formula; space group; case; functional; remark; result; expt.
ZrN; -; (10-10) film, about 8 Å thick, with Hf for the outermost Zr; rev-vdW-DF2; -; density of states within about 0.2 eV of the Fermi level 0.400 states/eV per atom; -
ZnTe; P63mc; (10-10) surface, 11.1 Å film; PBEsol; -; "mean distance to the nearest neighbour 2.572 Å; distance between the film's outermost nuclei 10.38 Å; shortest distance between two atoms 2.476 Å"; -
WReB (110) surface; No. 69; 8.1 Å thick layer; PBE; -; density of states within about 0.2 eV of the Fermi level 0.730 states/eV per atom; -
CuPt-type InGaP₂ (112̄0) surface; -; 8.0 Å thick layer; r2SCAN; -; electron affinity 4.0 eV; -
CuAl7; Pmmm; (110) surface, 11.4 Å film; EAM (force field); -; surface energy 1.0 J/m2; -
hexagonal molybdenum monophosphide (112̄0) surface; -; 9.6 Å thick layer; PBEsol; -; work function 4.6 eV; -
In₂MoO₆ (001) surface; No. 136; 14.4 Å thick layer; PBEsol; -; ionization potential 4.5 eV; -
HfWO₅; No. 26; P atom occupying an O lattice site (site 1 of 5), dopant: P, 10%; HSE06@PBE; -; "calculated widest gap near the Fermi level 1.954 eV; calculated gap between filled and empty levels 1.954 eV; net spin moment of the cell 1 μB; largest spin moment on one atom 0.316 μB"; -
HfTiSi₂; No. 31; Zr atom occupying a Hf lattice site, dopant: Zr, 25%; r2SCAN; -; "lattice constant a 3.705 Å; lattice constant b 6.699 Å; lattice constant c 5.137 Å; mean distance from the doped site to its 7 nearest neighbours 2.752 Å; change in volume per atom 0.585 %"; -
CoNiCuAl₃; No. 5; Ge atom occupying a Ni lattice site, 1 in every 4 substituted; PBEsol; -; density of states within about 0.4 eV of the Fermi level 0.385 states/eV per atom; -
In3Ga2AlP6; Cm; Zn substituting for Ga (site 2 of 2), 1 in 6; r2SCAN; doubtful; substitution energy 0.9 eV; -
Cu3Al; P4/mmm; neutral Al vacancy, 32-atom cell; PBE+D3(BJ); -; density of states within about 0.4 eV of the Fermi level 0.298 states/eV per atom; -
BaSrPb2; Pm; -; PET-OMat-S (machine-learned potential); -; energy of mixing from BaPb and SrPb in the Cmcm structure 9.476 meV/atom; -
PtAu (101̄0) surface; No. 166; 4.9 Å thick layer; PBEsol; -; density of states within about 0.2 eV of the Fermi level 0.988 states/eV per atom; -
CdInAlO₄; No. 160; -; PBEsol; -; "elastic constant C13 131.2 GPa; elastic constant C33 295.7 GPa; elastic constant C44 22.08 GPa; Poisson's ratio (Hill average) 0.394; longitudinal speed of sound in a polycrystal 5.933 km/s; transverse speed of sound in a polycrystal 2.482 km/s"; -
LaGa₂; No. 191; -; MS2; doubtful: it includes the strain energy of another functional's geometry; formation energy -0.8 eV/atom; formation enthalpy = -208 kJ/mol (give or take 0.025, by direct synthesis calorimetry)